First-principles data

Q: What does DFT-PBEsol give for Y4PdAu2Zn (space group R-3m)?
A: The V/N is 21.9 Å³ per atom.

Task: estimate the HSE06+D3 result for COTe (space group R3m).
Answer: c13 0.72 GPa, c33 22.45 GPa, c44 1.70 GPa and Poisson's ratio (Voigt–Reuss–Hill average) 0.231

Q: What does DFT-PBEsol give for Co3PtNi2 (space group P2/m)?
A: The bulk modulus is 238 GPa.

Q: What does DFT-PBEsol give for Ga6O (space group R-3m)?
A: The c44 is 28.73 GPa, the Poisson's ratio (Voigt–Reuss–Hill average) is 0.250, the vL (polycrystal) is 4.565 km/s, the S-wave velocity of the polycrystalline material is 2.636 km/s and the Debye temperature (elastic) is 318.9 K.

Task: estimate the DFT (LDA) result for Fe2NiAlC (space group P4/mmm) (remark: without LO-TO splitting).
Answer: highest-frequency Γ mode without LO–TO splitting 727 cm⁻¹

Q: What does PBEsol+DMFT give for BaCr2O5 (space group Pmmn) (+4.5% axial strain in the [001] direction)?
A: The maximum PM-phase persistent d-shell moment is 1.922 μ_B and the maximum short-time (τ = 0) d-shell moment is 2.288 μ_B.

Q: What does PBEsol+SOC give for Zr2Ta3NbN2 (space group P4mm) (biaxially strained by +1.6% in the (001) plane)?
A: The D(E) averaged from about 0.2 eV below to about 0.2 eV above EF is 0.632 states/eV per atom.

Measurements on C22H15Cl2O6P (P1) find a volume of 11.67 Å³/atom (293 K, diffraction).
Task: estimate the rVV10 result for C22H15Cl2O6P (space group P1).
Answer: V/N 11.2 Å³ per atom

Q: What does DFT (LDA) give for Pb3ZrTi2O9 (space group Cmmm) (at a pressure of 6 GPa)?
A: The computed direct gap Eg,dir is 2.083 eV.

Q: What does DFT (LDA) give for PbRu2S6 (space group P-31m)?
A: The computed energy gap is 0.00 eV.

Task: estimate the DFT-HSE06 result for Rb4HfS4 (space group I-42m).
Answer: ΔHf -1.41 eV/atom

Q: What does PET-OMAD-S (machine-learned potential) give for CaAuAs (space group P-62m)?
A: The lowest optical phonon frequency at Γ (imaginary shown as negative) is 46.68 cm⁻¹.

Task: estimate the DFT-HSE06 result for Cu2HfSSe2 (space group C2/m) (+2.4% axial strain in the [010] direction).
Answer: V/N 20.6 Å³ per atom

Task: estimate the vdW-DF-C09 result for Co3Sn4 (space group C2/m) (spin-restricted).
Answer: D(E) averaged from about 0.4 eV below to about 0.4 eV above EF 1.016 states/eV per atom

Q: What does PET-OMat-S (machine-learned potential) give for CrMnCu6 (space group P4/mmm) (remark: not the ground state)?
A: The lowest optical phonon frequency at Γ (imaginary shown as negative) is 115.5 cm⁻¹.

Q: What does PBE0-1/3 give for NaScAs2O7 (space group C2) (-1% biaxial strain in the (001) plane)?
A: The computed direct gap Eg,dir is 7.521 eV.